When TiTa3Co8 (P-4m2) is calculated with DFT-r2SCAN, the a-axis length is 4.763 Å and the unit-cell edge length c is 6.726 Å.
When Pb2CdSnTe4 (P4/mmm) is calculated with DFT-HSE06 (remark: doubtful), the electronic density of states near the Fermi level (within about 0.4 eV) is 0.171 states/eV per atom.
We ran r2SCAN+SOC on Rb2NaP (P63/mmc) (remark: doubtful: it includes the strain energy of another functional's geometry) and found that its E_f is -0.36 eV atom⁻¹.
When a (100) slab of ordered SnAs0.8P0.2 (I4/mmm) (film 8.0 angstroms in thickness) is calculated with DFT (LDA) (remark: doubtful: it includes the strain energy of another functional's geometry), the surface formation energy is 0.70 J/m^2.
When a (11-20) slab of MnPdS2 (R-3m) (film 7.8 angstroms in thickness) is calculated with DFT-HSE06 (remark: doubtful: the cells may be in different spin or electronic states, so their differences needn't come from the stated change), the electronic density of states near the Fermi level (within about 0.2 eV) is 0.195 states/eV per atom, the degree of spin polarisation around E_F is 66.34 % and the maximum local spin moment is 4.161 μ_B.
When the v_Sn^{0} defect (8-fold site) in ordered Cs0.5Rb1.5CdSn (Pm) (32-atom host supercell) is calculated with r2SCAN+D3(BJ)-ATM (remark: doubtful: the moment doesn't fit the electron count, so bands are partly filled on this k-mesh), the M_tot per cell is 0.537 μ_B and the maximum local spin moment is 0.035 μ_B.
When CuNiO2 (C2/m) is calculated with TASK (remark: doubtful), the total magnetic moment per atom is 0.25 μ_B/atom.
When the (10-10) surface of Ti2Ge (P-62m) (11.9 Å film) is calculated with r2SCAN+SOC, the WF is 3.96 eV.
We ran PET-MAD-S 1.6 (machine-learned potential) on Y2CuAs2 (P63/mmc) and found that its polycrystalline shear modulus in the Voigt-Reuss-Hill approximation is 49.51 GPa, its isotropic Young's modulus in the Voigt–Reuss–Hill (VRH) scheme is 123.7 GPa, its C11 is 154.6 GPa, its C12 is 56.19 GPa, its C13 is 52.79 GPa and its C33 is 114.8 GPa.
When GaB2P2Sb (P3m1) is calculated with DFT-PBEsol (remark: doubtful: the gap is so narrow that the bands may be inverted), the m_h* (harmonic average over directions) is 0.234 m₀.
When a neutral Ti vacancy in TiFe4Au (F-43m) (24-atom cell, from the pure elements) is calculated with SevenNet-l3i5 (machine-learned potential), the defect formation enthalpy ΔH_f is 2.73 eV.
We ran BLYP on the Zn_Au defect in Nb3Au2 (I4/mmm) (1 of 10 replaced) (remark: doubtful: it includes the strain energy of another functional's geometry) and found that its substitutional energy is 0.11 eV.
We ran DFT-PBEsol on a (110) slab of HfZr2Cu (P4/mmm) (film 8.9 angstroms in thickness) and found that its WF is 3.92 eV.
When the Cd_Cu defect in 3R-LaCuO2 (12.5% Cd doping) is calculated with DFT-PBEsol, the M_tot per cell is 1 μ_B and the maximum local spin moment is 0.136 μ_B.
When the B_S defect (6-fold site) in Nb3S4 (P63/m) (1 of 16 replaced) is calculated with DFT-r2SCAN, the substitutional energy is 2.43 eV.
We ran DFT-PBEsol on a (100) film of LaTaGe (roughly 8 angstroms thick, using the ordered phase's crystallographic axes, outermost lanthanum atoms replaced by cerium) and found that its degree of spin polarisation around E_F is 55.16 % and its maximum local spin moment is 0.863 μ_B.
When the Zr_Zn^{0} defect in ZrNi2Zn3 (P6/mmm) (relative to the pure elements, supercell of 36 atoms) is calculated with DFT-r2SCAN (remark: doubtful: the cell, or its vacuum, may be too small for this result), the defect formation enthalpy ΔH_f is 0.09 eV.
When a (001) slab of HfZrCuSi4 (Cmcm) (film 5.5 angstroms in thickness) is calculated with DFT-HSE06 (remark: doubtful: it includes the strain energy of another functional's geometry), the surface formation energy is 1.98 J/m^2.
We ran DFT-PBEsol on a (110) slab of CoB (I41/amd) (film 4.1 angstroms in thickness) and found that its electronic density of states near the Fermi level (within about 0.2 eV) is 0.645 states/eV per atom.
When the Cl_Se defect (site 2 of 2) in Se2S (P21) (1 of 24 replaced) is calculated with r2SCAN+D3(BJ), the M_tot per cell is 1 μ_B and the maximum local spin moment is 0.310 μ_B.
We ran DFT-HSE06 on a (010) slab of Ba5RhAu2 (Pbam) (film 13.4 angstroms in thickness) and found that its electronic density of states near the Fermi level (within about 0.2 eV) is 0.705 states/eV per atom.
When a (100) slab of Ta3Mo (Pmma) (film 11.5 angstroms in thickness) is calculated with DFT-HSE06, the WF is 4.87 eV.
When a (101) slab of Zr4AlAs (P4/mcc) (film 8.4 angstroms in thickness) is calculated with HISS, the WF is 3.51 eV.
We ran DFT-HSE06 on a neutral B interstitial in TaV2Mn3 (P4/mmm) (24-atom cell) and found that its electronic density of states near the Fermi level (within about 0.4 eV) is 0.261 states/eV per atom.
In experiments on Pb0.8Sn0.2S (alloy, Pnma), the band gap is 1.22 eV (295 K, diffuse reflectance). When Pb4SnS5 (C2/m) is calculated with r2SCAN+rVV10, the computed max. energy gap near E_F is 0.304 eV and the computed highest occupied to lowest unoccupied eigenvalue gap is 0.304 eV.
We ran r2SCAN+rVV10 on a (100) slab of KMoPO5Cl (P4/nmm) (film 9.7 angstroms in thickness) and found that its CBM depth below vacuum is 4.51 eV.
We ran MS0 on the Sc_Ca defect in Sr3Ca2Sb3 (P63/mcm) (1 of 8 replaced) (remark: doubtful: it includes the strain energy of another functional's geometry) and found that its substitutional energy is 1.10 eV.
We ran DFT-HSE06 on Sb substituting for Te in MgHg3Te4 (I-42m) (1 in 16) and found that its computed max. energy gap near E_F is 0.570 eV and its computed highest occupied to lowest unoccupied eigenvalue gap is 0.000 eV.
When the Sb_Te defect in Na3TeH (P63/mmc) (1 of 6 replaced) is calculated with DFT-PBEsol, the substitutional energy is 2.31 eV.
When Fe substituting for Nb (site 2 of 2) in NbIr (Pmma) (1 in 12) is calculated with HSEsol, the electronic density of states near the Fermi level (within about 0.4 eV) is 0.586 states/eV per atom, the degree of spin polarisation around E_F is -3.39 % and the maximum local spin moment is 3.262 μ_B.
When a (10-11) slab of HfCu2 (P6/mmm) (film 11.2 angstroms in thickness) is calculated with MACE-MPA-0 (machine-learned potential), the surface formation energy is 1.46 J/m^2.
When a (11-20) film of IrB (approximately 14 Å thick) is calculated with DFT (LDA), the WF is 5.29 eV.